Simulation summary

Sb substituting for Ni in NiO (space group R-3m) (1 in 14) was studied in PBE0 (remark: doubtful: the moment doesn't fit the electron count, so bands are partly filled on this k-mesh), where its calculated widest band gap in the vicinity of the Fermi level equals 2.565 eV, its calculated gap between the highest occupied and lowest unoccupied levels equals 0.000 eV, its net spin magnetic moment per cell equals 1.75 μB and its maximum site-projected spin moment equals 1.654 μB. Experiment gives undoped NiO (R-3m) a band gap of 4.0 eV (powder, O K-edge x-ray emission and absorption). The neutral point defect V_Mg in MgSiO3 (magnesium metasilicate) (space group R32, #155) (supercell size: 40 atoms) was studied in HSE06@PBE, where its calculated widest band gap in the vicinity of the Fermi level equals 5.190 eV, its calculated gap between the highest occupied and lowest unoccupied levels equals 0.233 eV, its net spin magnetic moment per cell equals 2 μB and its maximum site-projected spin moment equals 0.221 μB. As measured, undoped MgSiO3 (enstatite, Pbca) has a band gap of 8.8 eV (300 K, normal-incidence specular reflectance). Within PBE0, Al4PAs3 (space group Pmm2, #25) is found to have a calculated widest band gap in the vicinity of the Fermi level of 2.723 eV and a calculated gap between the highest occupied and lowest unoccupied levels of 2.723 eV. A neutral Ge-on-Sn antisite (site 2 of 2) in Sn2GeSiO8 (space group Pmmm) (24-atom cell) was studied in GGA-PBE, where its calculated widest band gap in the vicinity of the Fermi level equals 0.903 eV and its calculated gap between the highest occupied and lowest unoccupied levels equals 0.903 eV. Within rev-vdW-DF2, HfSnSe4 (space group P-3m1, #164) is found to have a calculated widest band gap in the vicinity of the Fermi level of 0.322 eV and a calculated gap between the highest occupied and lowest unoccupied levels of 0.322 eV. Within r²SCAN, a neutral Zr vacancy in perovskite BaZrS3 (space group Pnma) (40-atom cell) is found to have a calculated widest band gap in the vicinity of the Fermi level of 1.187 eV and a calculated gap between the highest occupied and lowest unoccupied levels of 1.187 eV. Measurements on undoped BaZrS3 (Pnma) find a band gap of 1.78 eV (powder, diffuse reflectance). GeSi2N4 (space group Cc, #9) was studied in HSEsol, where its calculated widest band gap in the vicinity of the Fermi level equals 4.616 eV and its calculated gap between the highest occupied and lowest unoccupied levels equals 4.616 eV. Within HSEsol, WMoO6 (space group Pm, #6) is found to have a calculated widest band gap in the vicinity of the Fermi level of 2.603 eV and a calculated gap between the highest occupied and lowest unoccupied levels of 2.603 eV. GaAlO3 (space group R-3, #148) was studied in HSE06@PBE, where its calculated widest band gap in the vicinity of the Fermi level equals 5.889 eV and its calculated gap between the highest occupied and lowest unoccupied levels equals 5.889 eV. In experiments on GaAlO3 (alloy, R-3c), the band gap is 6.45 eV (film, XPS energy-loss onset). Within vdW-DF-C09, InAlN2 (space group P3m1, #156) is found to have a calculated widest band gap in the vicinity of the Fermi level of 1.037 eV and a calculated gap between the highest occupied and lowest unoccupied levels of 1.037 eV. Experiment gives Al0.5In0.5N (alloy, wurtzite, P63mc) an optical gap of 2.56 eV (film, sputtered on sapphire, degenerate n-type 10^20-10^21 cm-3, Burstein-Moss shifted). Within HSE, Na2WO4 (space group Fd-3m) is found to have a calculated widest band gap in the vicinity of the Fermi level of 6.753 eV and a calculated gap between the highest occupied and lowest unoccupied levels of 6.753 eV. I substituting for Se in InGaSSe (space group R3m) (1 in 7) was studied in PBE+D3(BJ), where its calculated widest band gap in the vicinity of the Fermi level equals 0.689 eV and its calculated gap between the highest occupied and lowest unoccupied levels equals 0.000 eV. Within r²SCAN+rVV10, WMoTe4 (space group P-6m2, #187) is found to have a calculated widest band gap in the vicinity of the Fermi level of 0.910 eV and a calculated gap between the highest occupied and lowest unoccupied levels of 0.910 eV. Ge5SiN8 (space group I-4, #82) was studied in PBEsol+D3(BJ), where its calculated widest band gap in the vicinity of the Fermi level equals 2.103 eV and its calculated gap between the highest occupied and lowest unoccupied levels equals 2.103 eV. Within HSEsol, the point defect Se_I in Na3Cl2I (space group P-3m1, #164) (at a (0001) biaxial strain of +2.4% (ordered structure's axes), site fraction 1/4) is found to have a calculated widest band gap in the vicinity of the Fermi level of 2.955 eV, a calculated gap between the highest occupied and lowest unoccupied levels of 0.000 eV and a maximum site-projected spin moment of 0.497 μB. The point defect Al_Si (site 1 of 2) in ScSi2TaO8 (space group I-4m2, #119) (Al doping level: 25%) was studied in DFT-LDA (remark: doubtful: the moment doesn't fit the electron count, so bands are partly filled on this k-mesh), where its calculated widest band gap in the vicinity of the Fermi level equals 3.466 eV and its calculated gap between the highest occupied and lowest unoccupied levels equals 0.000 eV. Within GGA-PBE, the neutral point defect V_O (next to 1 Sc and 2 Ta) in ScTaO4 (scandium orthotantalate) (space group Cmmm, #65) (supercell size: 24 atoms) is found to have a calculated widest band gap in the vicinity of the Fermi level of 2.235 eV and a calculated gap between the highest occupied and lowest unoccupied levels of 0.270 eV. MoSeS (molybdenum sulfoselenide) (space group P-3m1, #164) was studied in PBE+D3(BJ), where its calculated widest band gap in the vicinity of the Fermi level equals 0.682 eV and its calculated gap between the highest occupied and lowest unoccupied levels equals 0.682 eV. When MoSeS (Janus 1H monolayer, P3m1) is measured, the optical gap is 1.75 eV (monolayer, 77 K, photoluminescence). Within DFT-LDA, Mg substituting for Cu (site 2 of 2) in Cu2ZnSnS4 (space group I-4) (1 in 8) is found to have a calculated widest band gap in the vicinity of the Fermi level of 0.533 eV and a calculated gap between the highest occupied and lowest unoccupied levels of 0.000 eV. Within GGA-PBE, Ge2SiN4 (space group Cc, #9) is found to have a calculated widest band gap in the vicinity of the Fermi level of 2.372 eV and a calculated gap between the highest occupied and lowest unoccupied levels of 2.372 eV. Ga3Al3PAs5 (space group P3m1, #156) was studied in HSE, where its calculated widest band gap in the vicinity of the Fermi level equals 1.452 eV and its calculated gap between the highest occupied and lowest unoccupied levels equals 1.452 eV. A 2D sheet of InS (indium(II) sulfide) was studied in r²SCAN, where its calculated widest band gap in the vicinity of the Fermi level equals 2.230 eV and its calculated gap between the highest occupied and lowest unoccupied levels equals 2.230 eV. The point defect N_O (next to 2 Zr) in Pb2ZrTiO6 (lead zirconate titanate 50/50) (space group Pmm2, #25) (N doping level: 16.7%) was studied in r²SCANh (remark: doubtful: the moment doesn't fit the electron count, so bands are partly filled on this k-mesh), where its calculated widest band gap in the vicinity of the Fermi level equals 1.678 eV, its calculated gap between the highest occupied and lowest unoccupied levels equals 0.000 eV, its net spin magnetic moment per cell equals 0.889 μB and its maximum site-projected spin moment equals 0.512 μB. Within HSE, the neutral point defect V_Pb in Ca2PbO4 (dicalcium lead tetraoxide) (space group Pbam, #55) (supercell size: 28 atoms) (remark: doubtful) is found to have a calculated widest band gap in the vicinity of the Fermi level of 0.980 eV. In experiments on undoped Ca2PbO4 (orthorhombic, Pbam), the band gap is 2.94 eV (powder).